{"formula": "Mg1 O2 V1", "sg": "C2/m, #12", "case": "uniaxial strain ε = -1% along [100]", "xc": "MACE-MPA-0+D3(BJ) (machine-learned potential)", "volume [A^3/atom]": 10.2}
{"formula": "Ga1 Li1 S1 Se1", "sg": "I212121, #24", "xc": "rSCAN", "volume [A^3/atom]": 21.5}
{"formula": "Pb4 S1 Sn1 Te4", "sg": "R-3m, #166", "xc": "PBEsol", "volume [A^3/atom]": 31.3}
{"formula": "In1 Pt5 Si1", "sg": "P4/mmm, #123", "xc": "AM05", "volume [A^3/atom]": 15.6}
{"formula": "Sc4SnB2Se", "sg": "P-6m2", "xc": "MACE-MPA-0 (machine-learned potential)", "volume [A^3/atom]": 19.1}
{"formula": "RbCdBiBr3Cl3", "sg": "P1", "xc": "HSE06", "volume [A^3/atom]": 36.8}
{"formula": "wurtzite MgSe", "sg": "P63mc", "case": "-2.4% biaxial strain in the (10-10) plane", "xc": "r2SCAN", "volume [A^3/atom]": 25.6}
{"formula": "A15 V3Au", "measured": "V3Au (Pm-3m): volume 15.57 Å³/atom (diffraction)", "xc": "MACE-MPA-0 (machine-learned potential)", "volume [A^3/atom]": 14.6}
{"formula": "Ca3W2N6", "sg": "I4/mmm", "case": "-3.6% biaxial strain in the (001) plane", "xc": "PET-MAD-S 1.6 (machine-learned potential)", "volume [A^3/atom]": 12.9}
{"formula": "Mg3 N3 Nb1", "sg": "Cmcm, #63", "xc": "PET-OMat-S (machine-learned potential)", "volume [A^3/atom]": 13.3}
{"formula": "Cl6 Fr2 Li1 Tl3", "sg": "Amm2, #38", "xc": "r2SCAN", "volume [A^3/atom]": 37.3}
{"formula": "In6 Sc1 Y1", "sg": "P4/mmm, #123", "xc": "MS0", "volume [A^3/atom]": 23.8}
{"formula": "Ba1 H6 Os1 Sr1", "sg": "F-43m, #216", "xc": "LDA", "volume [A^3/atom]": 12.7}
{"formula": "Mg2 N4 Si1 Sn1", "sg": "I-42m, #121", "case": "under 10 GPa pressure", "xc": "PBEsol", "volume [A^3/atom]": 11.4}
{"formula": "Ga1 N3 Sc1 Y1", "sg": "P3m1, #156", "case": "uniaxial strain ε = +1.5% along [1-100]", "xc": "PBEsol", "volume [A^3/atom]": 11.6}
{"formula": "Hf1 Ni2 Si2", "sg": "I4/mmm, #139", "case": "uniaxial strain ε = -2% along [001]", "xc": "PET-OMat-S (machine-learned potential)", "volume [A^3/atom]": 13.5}
{"formula": "Hf2 Se3 Te3 Ti1", "sg": "P3m1, #156", "xc": "rVV10", "volume [A^3/atom]": 27.5}
{"formula": "Ba1 Hg3 La2", "sg": "P4/mmm, #123", "xc": "PBEsol", "volume [A^3/atom]": 30.2}
{"formula": "Hf1 Ru2 Si1", "sg": "P4/mmm, #123", "xc": "PBEsol", "volume [A^3/atom]": 14.3}
{"formula": "Nb6 W1 Zn1", "sg": "I4/mmm, #139", "xc": "PBEsol", "volume [A^3/atom]": 16.9}
{"formula": "Cl1 Cs1 O6 Ti1", "sg": "P312, #149", "case": "under biaxial strain of +2.4% in the (0001) plane", "xc": "LDA", "volume [A^3/atom]": 15.1}
{"formula": "Bi1 Nb1 O6 Pb2", "sg": "C2/m, #12", "xc": "HSE06", "volume [A^3/atom]": 15.0}
{"formula": "1T-palladium diselenide", "case": "under 2 GPa pressure", "measured": "PdSe2 (Pbca) at ambient pressure: volume 21.20 Å³/atom (diffraction)", "xc": "vdW-DF-C09", "volume [A^3/atom]": 19.4}
{"formula": "Cu1 Mo1 V2", "sg": "Fm-3m, #225", "xc": "vdW-DF2", "volume [A^3/atom]": 14.7}
{"formula": "tetragonal PTO", "measured": "volume 12.63 Å³/atom (diffraction)", "xc": "PBEsol", "volume [A^3/atom]": 12.6}
{"formula": "B1 Ca1 N3 Sr2", "sg": "P4/mmm, #123", "xc": "r2SCANh", "volume [A^3/atom]": 16.6}
{"formula": "O1 S5 Sr1 Ta2", "sg": "Cm, #8", "xc": "PBEsol", "volume [A^3/atom]": 21.6}
{"formula": "Cs1 Mn1 Se2", "sg": "I-4m2, #119", "xc": "r2SCAN", "volume [A^3/atom]": 30.6}
{"formula": "Hf3PtAl3Si2", "sg": "P-62m", "xc": "SCAN+rVV10", "volume [A^3/atom]": 16.3}
{"formula": "Sc2N", "sg": "I41/amd", "xc": "r2SCAN", "volume [A^3/atom]": 16.0}
{"formula": "Pb2CdSnSe4", "sg": "R3m", "case": "+0.8% uniaxial strain along [0001]", "xc": "MACE-MPA-0 (machine-learned potential)", "volume [A^3/atom]": 27.9}
{"formula": "rhombohedral aluminium carbide", "case": "under biaxial strain of -1% in the (10-10) plane", "measured": "unstrained Al4C3 (R-3m): volume 11.42 Å³/atom (diffraction)", "xc": "PBEsol", "volume [A^3/atom]": 11.3}